compound  symmetry  functional  result  experiment
Ba2PH  P21/c  r2SCAN+rVV10  electron effective mass m_e* at 12° from a 0.47 m_e; m_e* along b 0.89 m_e; electron effective mass m_e* at 12° from the (001) normal 1.5 m_e  -
Cs₈ZrMo₆O₂₄  C2/m  r2SCAN  effective electron mass at 13° to the a* axis 5.9 m_e; effective electron mass at 13° to the c direction 22 m_e  -
CoGaAlO₄  P4₁  r2SCAN+U  effective mass of conduction electrons within the a–b plane 0.35 m_e; electron effective mass along c 0.36 m_e  -
Rb2Li2CaBr6  C2/m  r2SCAN+rVV10  electron effective mass m_e* at 3° from the (001) normal 0.36 m_e; electron effective mass m_e* at 3° from a 0.40 m_e; m_e* along b 0.42 m_e  -
CuC₄N₂H₄Cl₂  C2/m  r2SCAN+rVV10  effective electron mass at 18° to the a* axis 5.5 m_e; m_e* along b 6.5 m_e; effective electron mass at 18° to the c direction 23 m_e  -
C10H8N2O3S  P-1  r2SCAN+rVV10  electron effective mass m_e* at 10° to [11̄1] 1.2 m_e; electron effective mass m_e* at 20° to [11̄1̄] 12 m_e; electron effective mass m_e* at 13° to [110] 42 m_e  -
K₂PuSnS₄  P2/m  r2SCAN+rVV10  electron effective mass m_e* at 7° from a 4.8 m_e; m_e* along b 11 m_e; electron effective mass m_e* at 7° from the (001) normal 28 m_e  -
GaRhMoO₆  P4₂nm  r2SCAN  effective mass of conduction electrons within the a–b plane 1.3 m_e; electron effective mass along c 1.4 m_e  -
CoP₂O₇  P1̄  r2SCAN+U  m_e*[100] 4.4 m_e  -
CeFe₂Cl₈  C2/m  r2SCAN+U+rVV10  electron effective mass along c 26 m_e  -
CH₁₀Cl₃MnNO₂  P2₁/c  r2SCAN+U+rVV10  m_e* along b 0.49 m_e; electron effective mass m_e* at 17° to [101] 0.54 m_e; electron effective mass m_e* at 4° to [101̄] 0.77 m_e  -
CaMnOS  Pnma  r2SCAN  m_e* along b 1.2 m_e; m_e*[100] 1.5 m_e; electron effective mass along c 2.1 m_e  -
IrBrF₂  C2/m  r2SCAN+rVV10  electron effective mass m_e* at 4° to [101] 1.1 m_e; m_e* along b 1.2 m_e; electron effective mass along [101̄] 2.2 m_e  -
Na3ThTi2Te6  C2/m  r2SCAN+rVV10  m_e* along b 3.0 m_e; electron effective mass m_e* at 2° from a 3.4 m_e; electron effective mass m_e* at 2° from the (001) normal 16 m_e  -
TlScIn₂Br₆  R3̄  r2SCAN+rVV10  effective mass of conduction electrons within the a–b plane 1.4 m_e; electron effective mass along c 0.91 m_e  -
LiSr2AgO4  P4/mmm  r2SCAN  effective mass of conduction electrons within the a–b plane 0.76 m_e; electron effective mass along c 5.5 m_e  -
NdIrH6  R-3m  r2SCAN  effective mass of conduction electrons within the a–b plane 0.62 m_e; electron effective mass along c 0.85 m_e  -
CaMnF₅  P2₁/c  r2SCAN+U  m_e* along b 4.9 m_e; m_e*[100] 43 m_e  -
Na₃UGe₂Se₆  C2/m  r2SCAN+rVV10  m_e* along b 5.4 m_e; electron effective mass m_e* at 18° from a 11 m_e; electron effective mass m_e* at 18° from the (001) normal 25 m_e  -
Bi₂Te₃  Pnma  r2SCAN+rVV10  electron effective mass along c 0.27 m_e; m_e*[100] 0.27 m_e; m_e* along b 0.31 m_e  Bi2Te3 (rhombohedral tetradymite, R-3m): electron mass 0.06 m_e (in the basal plane, quantum oscillations); Bi2Te3 (tetradymite, R-3m): electron mass 0.58 m_e (density-of-states)
CsCe₂AgS₅  I4/mcm  r2SCAN+rVV10  effective mass of conduction electrons within the a–b plane 12 m_e  -
Cu3Co9O16  C222  r2SCAN+U  electron effective mass along c 22 m_e; m_e*[100] 47 m_e; m_e* along b 47 m_e  -
Cs₃Ba₂NpO₆  C2/m  r2SCAN  effective electron mass at 9° to the a* axis 2.6 m_e; effective electron mass at 9° to the c direction 2.9 m_e; m_e* along b 8.3 m_e  -
Rb3TmY2Se6  C2/m  r2SCAN+rVV10  m_e* along b 0.47 m_e; m_e*[100] 0.47 m_e; m_e* (⊥ ab) 0.69 m_e  -
FrPN₂  C2/c  r2SCAN  electron effective mass m_e* at 17° from the (001) normal 0.33 m_e; electron effective mass m_e* at 17° from a 0.38 m_e; m_e* along b 0.40 m_e  -
BiVSbO6  C2/c  r2SCAN+U  effective electron mass at 31° to the a* axis 1.3 m_e; electron effective mass m_e* at 4° to [101̄] 2.6 m_e; m_e* along b 8.5 m_e  -
CsTlGeOSe₂  C2/m  r2SCAN+rVV10  electron effective mass m_e* at 2° from a 0.42 m_e; electron effective mass m_e* at 2° from the (001) normal 0.76 m_e; m_e* along b 3.9 m_e  -
KHg2PdF8  P-1  r2SCAN  electron effective mass m_e* at 21° to [111] 14 m_e; electron effective mass m_e* at 9° to [11̄0] 37 m_e  -
Y₂GeBr₂  P3̄m1  r2SCAN+rVV10  effective mass of conduction electrons within the a–b plane 0.25 m_e; electron effective mass along c 1.2 m_e  -
C₃H₉NOSi  P2₁/c  r2SCAN+rVV10  m_e* along b 1.5 m_e; effective electron mass at 8° to the c direction 3.7 m_e; effective electron mass at 8° to the a* axis 5.7 m_e  -
Tl₃La₃US₈  R3̄m  r2SCAN+rVV10  effective mass of conduction electrons within the a–b plane 18 m_e; electron effective mass along c 49 m_e  -
Nb₂Co₂AlBi  I4̄2d  r2SCAN  effective mass of conduction electrons within the a–b plane 0.87 m_e; electron effective mass along c 0.66 m_e  -